Calculated properties

| compound | space group | case | functional | remark | result | expt. |
|---|---|---|---|---|---|---|
| tetradymite-type Sb$_2$SeTe$_2$ | R$\bar{3}$m | Al substitutional on Sb (AlSb), with 12.5% aluminum | HSE06 hybrid DFT | - | calculated widest gap near the Fermi level 0.703 eV; calculated gap between filled and empty levels 0.703 eV | undoped Sb2SeTe2 (R-3m): band gap 0.34 eV (296 K, optical transmission) |
| In$_3$Ga$_3$PSb$_5$ | Cm | neutral H interstitial defect (H$_{\mathrm{i}}$), supercell of 36 atoms | r2SCAN meta-GGA | - | calculated widest gap near the Fermi level 0.242 eV; calculated gap between filled and empty levels 0.000 eV | - |
| Sn3Si13 | Cm | neutral Li interstitial, 32-atom cell | HSE06 hybrid DFT | - | calculated widest gap near the Fermi level 0.660 eV; calculated gap between filled and empty levels 0.000 eV | - |
| NaLi$_2$CrO$_4$ | I$\bar{4}$2m | neutral Li antisite on the Cr site (LiCr), supercell of 32 atoms | HSE06 hybrid DFT | doubtful | calculated widest gap near the Fermi level 1.251 eV | - |
| Cu2ZnGeTe4 | I-42m | Mg substituting for Zn, 1 in 4 | HSE06 hybrid DFT | doubtful | calculated widest gap near the Fermi level 0.474 eV | - |
| cubic double perovskite Sr$_2$AlTaO$_6$ | - | - | DD-PBE0 | - | calculated widest gap near the Fermi level 5.986 eV; calculated gap between filled and empty levels 5.986 eV | - |
| ordered Cd$_{0.25}$Hg$_{0.75}$Se | Pmn2$_1$ | - | HSE06 hybrid DFT | - | calculated widest gap near the Fermi level 0.298 eV; calculated gap between filled and empty levels 0.298 eV | - |
| Hf$_3$Zr$_2$S$_6$Se$_4$ | P3m1 | neutral O interstitial defect (O$_{\mathrm{i}}$), supercell of 45 atoms | HSE06+D3(BJ) | - | calculated widest gap near the Fermi level 0.733 eV; calculated gap between filled and empty levels 0.733 eV | - |
| Sr$_3$As$_2$ | P$\bar{3}$m1 | Ge substitutional on As (GeAs), 1 out of 12 | HSE06 hybrid DFT | doubtful | calculated widest gap near the Fermi level 0.446 eV | - |
| In$_2$Ga$_3$As$_3$Sb$_2$ | I$\bar{4}$m2 | neutral Ga antisite on the In site (GaIn), supercell of 30 atoms | r2SCAN0 | - | calculated widest gap near the Fermi level 1.021 eV; calculated gap between filled and empty levels 1.021 eV | - |
| Ga$_3$Al$_3$B$_2$P$_8$ | R3m | As substitutional on P (AsP) (site 1 of 8), 1 out of 24 | HSE06 hybrid DFT | - | calculated widest gap near the Fermi level 1.556 eV; calculated gap between filled and empty levels 1.556 eV | - |
| CaAl$_2$O$_4$ | P2$_1$/m | Ni substitutional on Ca (NiCa), 1 out of 4 | r2SCAN meta-GGA | - | calculated widest gap near the Fermi level 2.350 eV; calculated gap between filled and empty levels 2.350 eV | - |
| HgZn7S4Te4 | P3m1 | neutral Cu interstitial, 48-atom cell | HSE06 hybrid DFT | - | calculated widest gap near the Fermi level 0.521 eV; calculated gap between filled and empty levels 0.000 eV | - |
| LiO | C2/m | - | HSE06 hybrid DFT | - | calculated widest gap near the Fermi level 5.076 eV; calculated gap between filled and empty levels 5.076 eV | LiO (P63/mmc): optical gap 3.0 eV (powder, 295 K, UV/Vis diffuse reflectance) |
| AuGa5Te8 | C2 | Br substituting for Te (site 2 of 4), 1 in 16 | HSE06 hybrid DFT | - | calculated widest gap near the Fermi level 0.572 eV; calculated gap between filled and empty levels 0.000 eV | - |
| WSnS$_4$ | P$\bar{3}$m1 | Se substitutional on S (SeS) (site 3 of 4), 1 out of 24 | HSE06+D3(BJ) | - | calculated widest gap near the Fermi level 0.357 eV; calculated gap between filled and empty levels 0.357 eV | - |